BEEF-vdW gives CrRuV$_6$ (Cmmm, #65) (at 5 GPa) a DOS within ~0.2 eV of E$_F$ of 1.068 states/eV per atom. DFT (PBEsol) predicts that Ti3Ni5Al4 (Pmm2) has a crystal density of 5.800 g cm⁻³, a mean NN distance of 2.514 angstrom, an a-axis length of 3.090 angstrom, a lattice constant b of 4.051 angstrom, a cell length c of 12.47 angstrom and a mean first-shell distance ⟨R⟩ for the Ni site of 2.668 angstrom. r2SCAN meta-GGA gives Li2CrCl4 (C2/m) a ΔE$_f$ of -1.78 eV per atom. DFT (PBEsol) predicts that Co$_7$Ni$_2$Y$_3$ (R$\bar{3}$m, #166) has an a-axis length of 4.859 angstrom, a cell length c of 24.30 angstrom, a crystal density of 7.986 g cm⁻³ and a mean NN distance of 2.524 angstrom. r2SCAN meta-GGA gives Pt3Ni2 (P-1) (spins ferromagnetic) a DOS within ~0.2 eV of E$_F$ of 0.866 states/eV per atom, a degree of spin polarisation around E$_F$ of -56.79 % and a maximum site-projected spin moment of 1.028 μ_B. r2SCAN meta-GGA predicts that CrLa$_2$MgO$_6$ (R$\bar{3}$, #148) (+1.6% (0001) biaxial strain) has a volume of 12.0 Å³/atom. HSE06 hybrid DFT gives Ca$_2$Cu$_2$Zn (Immm, #71) a DOS within ~0.2 eV of E$_F$ of 0.501 states/eV per atom. HSE06+D3(BJ) predicts that GeHfSeTe$_3$ (Cmc2$_1$, #36) (at 2 GPa) has a computed direct gap E$_g$,dir of 0.865 eV. rMS-RPBEl predicts that CuNi5Mn2 (I4/mmm) has a magnetic moment of 1.25 Bohr magnetons per atom. DFT-LDA gives Co$_2$Mg (Fd$\bar{3}$m, #227) (↑↑↓↓) a DOS within ~0.2 eV of E$_F$ of 1.809 states/eV per atom, a maximum site-projected spin moment of 0.399 μ_B and an energy referenced to the solution from a parallel initial spin alignment of 69.44 meV per Co atom. DFT (PBEsol) predicts that Ca$_2$O$_6$RhZn (C2/m, #12) has a volume of 11.4 Å³/atom. DFT (PBEsol) gives LiZn2AlSe4 (I-4) a directional harmonic mean hole mass ⟨1/m$_h$*⟩⁻¹ of 0.415 m_0, a G$_{VRH}$ of 22.90 GPa, a VRH Young's modulus of 59.98 GPa, a stiffness matrix element C11 of 71.60 GPa and a stiffness matrix element C12 of 43.52 GPa. r2SCAN meta-GGA predicts that YGe3 (Cmcm) (at 2 GPa) has a bulk modulus B$_0$ of 89 GPa. PET-OMat-S+D3(BJ) (machine-learned potential) predicts that HgZn4S5 (I-4) has a stiffness matrix element C44 of 41.59 GPa, an isotropic Poisson ratio (VRH) of 0.321, a v$_L$ (polycrystal) of 4.690 km s⁻¹, a shear sound speed (polycrystalline) of 2.407 km s⁻¹ and an elastic-constant Debye temperature T$_D$ of 293.0 K. DFT (PBEsol) predicts that LiSmS2 (R-3m) has a ΔE$_f$ of -1.71 eV per atom. PET-OMAD-S (machine-learned potential) gives CuSr (Pm$\bar{3}$m, #221) an elastic-constant Debye temperature T$_D$ of 210.6 K. rVV10 gives C3I3N3 (R-3c) (at 1.5 GPa) a computed band gap E$_g$ of 2.10 eV. r2SCAN meta-GGA gives IS$_4$Ti$_2$Y (P4/mmm, #123) (-3% (001) biaxial strain) a DOS within ~0.2 eV of E$_F$ of 0.712 states/eV per atom, a strain energy E$_s$ of 30.77 meV/atom and a mean in-plane stress σ$_∥$ (positive = tensile) of -5.505 GPa. r2SCAN meta-GGA gives Mo2RuTe4 (P-1) a volume of 25.9 Å³/atom. SOGGA11 gives Co$_3$Pt$_2$ (P$\bar{3}$m1, #164) (+1.5% (0001) biaxial strain, out-of-plane dimension fixed) a DOS within ~0.2 eV of E$_F$ of 1.138 states/eV per atom, a degree of spin polarisation around E$_F$ of -41.18 %, a maximum site-projected spin moment of 1.889 μ_B, a strain energy E$_s$ of 8.989 meV/atom and a mean in-plane stress σ$_∥$ (positive = tensile) of 7.336 GPa. r2SCAN meta-GGA gives Zr2TiWSi4 (Pm) (+2.25% biaxial strain in the (001) plane) a largest W–ligand distance in the first coordination shell of 2.854 angstrom and a (001) out-of-plane strain of -2.022 %. DFT-LDA gives Ga$_4$Sc$_5$ (C2/m, #12) a ΔE$_f$ of -0.59 eV per atom. DFT-LDA gives CaInSn$_4$ (Immm, #71) (keeping the SrInSn$_4$ lattice) a DOS within ~0.2 eV of E$_F$ of 0.455 states/eV per atom. PBEsol+DMFT predicts that NiSi (Pmmn) has a largest long-lived d-shell local moment in the paramagnetic state of 0.020 μ_B, a largest instantaneous d-shell magnetic moment of 0.968 μ_B and a mass enhancement m*/m of 1.112. r2SCAN meta-GGA predicts that B$_2$O$_4$Sr (Cccm, #66) (keeping the CaB$_2$O$_4$ lattice) has a mean NN distance of 1.603 angstrom and an average nearest-neighbor distance at the 8-coordinate Sr site of 2.474 angstrom. DFT (PBEsol) predicts that MnPd4Pt (C2/m) has a DOS within ~0.4 eV of E$_F$ of 1.089 states/eV per atom and a maximum site-projected spin moment of 3.902 μ_B. DFT (PBEsol) predicts that η-AuSn$_4$ (Ccce, #68) (-1% (001) biaxial strain) has a volume of 24.6 Å³/atom. In experiments on unstrained AuSn4 (Aea2), the volume is 24.84 Å³/atom (diffraction). HSE06 hybrid DFT predicts that NiSe$_6$Ta$_2$ (C2/m, #12) (at 1.5 GPa) has a DOS within ~0.2 eV of E$_F$ of 0.139 states/eV per atom. vdW-DF2 predicts that InGa2TeSe2 (P3m1) (remark: doubtful: the gap is so narrow that the bands may be crossed or inverted) has a computed band gap E$_g$ of 0.14 eV. DFT (PBEsol) predicts that Ni2CuIn2 (P3m1) has a computed band gap E$_g$ of 0.00 eV. r2SCAN meta-GGA gives Al$_2$MgSiZn (I4mm, #107) (uniaxial strain ε = +2% along [110]) an average transverse strain of -0.620 %. r2SCAN meta-GGA predicts that CCo$_2$Cr$_2$ (R$\bar{3}$m, #166) has a DOS within ~0.2 eV of E$_F$ of 0.851 states/eV per atom, a degree of spin polarisation around E$_F$ of -3.15 % and a maximum site-projected spin moment of 1.920 μ_B.